Hf1 O6 Pb2 Ti1 (#123) was studied in hybrid DFT (HSE06), where its theoretical minimum direct band gap equals 2.815 eV.
Tl<sub>3</sub>AsSe<sub>3</sub> (thallium arsenic selenide) (#160) (at 1 GPa) was studied in HSE06@PBE, where its theoretical minimum direct band gap equals 0.963 eV. When Tl3AsSe3 (R3m) at ambient pressure is measured, the band gap is 1.3 eV.
Within HSE06@PBE, F12 Li1 Na1 Sb2 (#166) is found to have a theoretical minimum direct band gap of 7.176 eV.
ordered Hf<sub>0.5</sub>Zr<sub>0.5</sub>O<sub>2</sub> (#65) (+1% biaxial strain in the (001) plane) was studied in GLLB-SC, where its theoretical minimum direct band gap equals 6.469 eV.
Al1 As3 Ga2 (#156) (-1.6% biaxial strain in the (10-10) plane) was studied in GW (G0W0 from PBE), where its theoretical minimum direct band gap equals 1.283 eV.
Al3 As6 B2 Ga1 (#8) (-1% biaxial strain in the (001) plane) was studied in DFT-LDA, where its theoretical minimum direct band gap equals 0.322 eV.
A sheet of MoS3 was studied in DFT-LDA, where its theoretical minimum direct band gap equals 0.797 eV.
Within DFT (PBEsol), Si11 Sn1 (#146) is found to have a theoretical minimum direct band gap of 0.837 eV.
A 2D sheet of SnSe (stannous selenide) (+2.4% biaxial strain in its plane) was studied in HSE06@PBE, where its theoretical minimum direct band gap equals 1.504 eV.
Within hybrid DFT (HSE06), a sheet of BiInBr6 (+1.2% biaxial strain in its plane) is found to have a theoretical minimum direct band gap of 4.091 eV.
ordered InP<sub>0.5</sub>As<sub>0.5</sub> (#115) was studied in GW (G0W0 from PBE), where its theoretical minimum direct band gap equals 0.585 eV.
Within GW (G0W0 from PBE), CuAu-ordered GaAlN2 (P-4m2) is found to have a theoretical minimum direct band gap of 4.297 eV.
Within HSE06@PBE, KNaCl2 (R-3m) is found to have a theoretical minimum direct band gap of 6.238 eV.
willemite-II trisilicon tetranitride was studied in PBE0@PBE, where its theoretical minimum direct band gap equals 6.440 eV. Experiment gives Si3N4 (cubic spinel, Fd-3m) a band gap of 4.8 eV (powder, soft X-ray absorption and emission spectroscopy).
cubic perovskite barium metatitanate (+1.5% shear strain between [110] and [001]) was studied in GW (G0W0 from PBE), where its theoretical minimum direct band gap equals 3.087 eV. In the lab, unstrained BaTiO3 (Pm-3m) shows a band gap of 3.41 eV (thermal gap from high-temperature equilibrium conductivity (above 600 C), conductivity minimum vs PO2).
ordered Hf<sub>0.5</sub>Ti<sub>0.5</sub>O<sub>2</sub> (#88) was studied in DFT (PBEsol), where its theoretical minimum direct band gap equals 3.400 eV.